First-principles data

1. CeNiSn intermetallic [P63/mmc, #194], under 1 GPa pressure: DFT (PBEsol) volume 20.8 Å³ per atom [observed: CeNiSn (Pnma) at ambient pressure: volume 21.77 Å³/atom (diffraction)]
2. Mo6IrPt intermetallic [Pm-3, #200]: MACE-MPA-0 (machine-learned potential) volume 15.5 Å³ per atom
3. La2Mn3AuSi4 [P-4m2]: DFT-LDA volume 16.7 Å³ per atom
4. barium strontium titanium oxide BaSrTi2O6 [P4/mmm, #123], uniaxial [100] strain of -2.4%: DFT (PBEsol) volume 12.0 Å³ per atom
5. ZrN [P63/mmc], -0.8% biaxial strain in the (0001) plane: DFT (PBEsol) volume 11.7 Å³ per atom [observed: unstrained ZrN (Fm-3m): volume 11.99 Å³/atom (diffraction)]
6. GeScSb3S7 [P3m1, #156], uniaxial [0001] strain of -2%: r2SCAN+rVV10 volume 22.6 Å³ per atom
7. niobium molybdenum oxide Nb3MoO8 [Cmmm, #65], -1% isotropic strain within the (100) plane: DFT (PBEsol) (remark: doubtful) volume 11.3 Å³ per atom
8. cubic LaTiO3 [Pm-3m], -2.4% biaxial strain in the (001) plane: DFT (PBEsol) volume 11.6 Å³ per atom [observed: unstrained LaTiO3 (Pm-3m): volume 12.05 Å³/atom (diffraction)]
9. WMo4 intermetallic [I4/mmm, #139]: DFT (PBE) volume 16.2 Å³ per atom
10. lead zirconium titanium oxide Pb2ZrTiO6 [P4mm, #99]: PET-OMat-S (machine-learned potential) volume 14.3 Å³ per atom
11. Hf2TaNbC4 [C2/m], -1.5% biaxial strain in the (001) plane: MACE-MPA-0 (machine-learned potential) volume 11.6 Å³ per atom
12. tungsten gallium nitride W3GaN [Pm-3m, #221]: DFT (PBEsol) volume 13.6 Å³ per atom
13. GaS [R-3m]: vdW-DF-cx volume 22.0 Å³ per atom [observed: GaS (P63/mmc): volume 21.57 Å³/atom (diffraction)]
14. TaRuCo2 intermetallic [P4/mmm, #123]: DFT-LDA volume 12.2 Å³ per atom
15. Ag3VO4 [C2/c]: PBE+U volume 15.4 Å³ per atom [observed: volume 14.58 Å³/atom (100 K, diffraction)]
16. Sr2GdAu8Sn3 intermetallic [Pnnm, #58]: PBE+U volume 23.6 Å³ per atom
17. Cu6SnPb [Pmm2]: optB88-vdW volume 16.3 Å³ per atom
18. CsDyMnSe3 [Cmcm]: DFT (PBE) volume 31.6 Å³ per atom
19. Ti3V2C2N3 [R3m]: DFT-LDA volume 8.9 Å³ per atom
20. YSc2AlN4 [C2/m], +1% biaxial strain in the (100) plane: DFT (PBE) volume 11.9 Å³ per atom
21. magnesium zinc oxide MgZnO2 [Pm, #6]: DFT (PBEsol) volume 11.9 Å³ per atom
22. chalcopyrite MgSiN2 [I-42d, #122]: DFT (PBEsol) volume 10.6 Å³ per atom
23. hafnium titanium oxide HfTiO4 [Pc, #7]: PW91 volume 11.0 Å³ per atom
24. K2TeBrF6 [Fm-3m, #225], under 1 GPa pressure: DFT (PBEsol) volume 22.2 Å³ per atom